First-principles data

HfPtS4 (space group P2/m) | GLLB-SC (remark: doubtful: the cell's symmetry or starting geometry may have kept it from a lower structure) | calculated Eg^dir 1.468 eV
Al3AsSb2 (space group Imm2) | PBE0@PBE | calculated Eg^dir 2.338 eV
WMoTe4 (space group C2/m), sheet, 2 layers | RPBE | calculated Eg^dir 1.020 eV
Hf2ZrSe6 (space group C2/m) | HSE06@PBE | calculated Eg^dir 1.235 eV
In2WO6(001) slab (space group P42/mnm), 14.5 Å film | HSE06 | calculated Eg^dir 2.655 eV
magnesium monoxide (MgO) (space group Fm-3m), (110) face, 9.0 Å film | LAK | calculated Eg^dir 2.459 eV; vs experimental value: bulk MgO (Fm-3m): band gap = 7.8 eV
Ga3AsP2 (space group Cmc21) | LDA | calculated Eg^dir 1.039 eV
CaBiS2F (space group P4/nmm), 2D slab, 1 layer | r²SCAN+D3(BJ)-ATM | calculated Eg^dir 0.997 eV
ordered Sn0.5Ge0.5O2 (space group P21/c) | HSE06@PBE | calculated Eg^dir 2.011 eV
ordered Ga0.5Al0.5N(11-20) slab (space group R3m), 6.3 Å film | HSE06@PBE | calculated Eg^dir 3.417 eV
beta-gallium monoselenide | r²SCAN+D3(BJ) | calculated Eg^dir 1.329 eV; vs experimental value: smallest direct gap = 1.97 eV (powder, diffuse reflectance)
2H-carborundum (space group P63mc) | RPBE | calculated Eg^dir 3.979 eV; vs experimental value: SiC (cubic, F-43m): smallest direct gap = 6.0 eV (300 K)